Simulation summary

When Sc₉In₂Ga (P4/mmm, No. 123) is calculated with r2SCAN, the volume is 22 Å³ per atom.
When NaCa₂TiCl₈ (P2/m, No. 10) is calculated with r2SCAN+U+rVV10, the volume is 25 Å³ per atom.
We ran r2SCAN on SrAu₁₀In (Pmmm, No. 47) and found that its volume is 21 Å³ per atom.
We ran r2SCAN on Ba₁₄Au₆N₃ (P3m1, No. 156) and found that its volume is 37 Å³ per atom.
We ran r2SCAN on La₂Pt₄ZnSn₃ (P4̄m2, No. 115) and found that its volume is 22 Å³ per atom.
We ran r2SCAN on SrNiPu₂N₄ (Cmcm, No. 63) and found that its volume is 14 Å³ per atom.
We ran r2SCAN+U on CoGaAlO₄ (P4₁22, No. 91) and found that its volume is 10 Å³ per atom.
When Al₂SiTe (I4̄2d, No. 122) is calculated with r2SCAN+rVV10, the volume is 26 Å³ per atom.
We ran r2SCAN on CaGa₂GeO₆ (C2/c, No. 15) and found that its volume is 13 Å³ per atom.
We ran r2SCAN+U on Sr₃NpO₆ (R3̄, No. 148) and found that its volume is 17 Å³ per atom.
When Cu₂FeGeS₄ (Pmn2₁, No. 31) is calculated with r2SCAN, the volume is 18 Å³ per atom. Experiment gives Cu2FeGeS4 (I-42m) a volume of 18.63 Å³/atom (diffraction).
We ran r2SCAN on Y₆Ni₂Al (Immm, No. 71) and found that its volume is 25 Å³ per atom.